Calculations on ordered Sn$_{0.3}$Si$_{0.7}$ (R3m) (-0.8% biaxial strain in the (0001) plane) with HSEsol yield a calculated E$_g$ (direct) of 0.773 eV.

With B3LYP, we obtain for VBiO$_4$ (P4/nbm) (+1.6% uniaxial strain along [100]) a calculated VBM–CBM gap of 2.7 eV.

With GGA-PBEsol, we obtain for CrLiNaO$_4$ (Cmcm) an electron effective mass of 5.49 m0.

With PBE0@PBE, we obtain for α-GeTe (R3m) (+1% uniaxial strain along [11-20]) a calculated VBM–CBM gap of 1.1 eV. Measurements on unstrained GeTe (distorted rock salt, R3m) find a band gap of 0.6 eV.

With LDA, we obtain for In2AlP3 (P3m1) a calculated VBM–CBM gap of 0.8 eV.

With GGA-PBEsol, we obtain for ordered Ga$_{0.5}$Al$_{0.5}$N (P3m1) (+1% uniaxial strain along [0001]) a lattice parameter a of 3.140 Å, a lattice parameter c of 15.43 Å, a mass density of 4.714 g/cm³, a ⟨d$_{NN}$⟩ of 1.916 Å, a d$_{min}$(N–first shell) of 1.907 Å and a longest N–X distance (X = first-shell neighbor) of 1.971 Å.

With SevenNet-l3i5 (machine-learned potential), we obtain for Zn3PAs (P-6m2) a volume of 21 Å3/atom.

Calculations on RuBiO$_3$ (R3c) (-1.5% uniaxial strain along [0001]) with MACE-MPA-0 (machine-learned potential) yield a volume of 13 Å3/atom.

Calculations on 2H-AlN (+0.75% uniaxial strain along [11-20]) with MEAM (force field) yield an elastic strain energy of 0.327 meV atom⁻¹ and a uniaxial stress σ (positive in tension) of 1.315 GPa.

With PET-OMAD-S (machine-learned potential), we obtain for InBN2 (P3m1) a volume of 10 Å3/atom.

With r²SCAN, we obtain for Ga$_7$P$_4$As$_2$Sb (Cm) (remark: doubtful) an electron effective mass of 0.25 m0.

With PET-OMat-S (machine-learned potential), we obtain for a sheet of WS$_2$ a lowest ω$_{opt}$(Γ) (< 0 if imaginary) of 287.6 cm^-1.